First-principles data

Compound  Symmetry  Case  Method  Calculated max. energy gap near E_F [eV]  Calculated gap between the highest occupied and lowest unoccupied levels [eV]  measured
skippenite (Bi2Se2Te)  R-3m, rhombohedral  S dopant on a Te site (STe), 1 out of 7  N12  0.674  0.674  undoped Bi2Se2Te (alloy, R-3m): band gap 0.25 eV (ARPES at 10-80 K)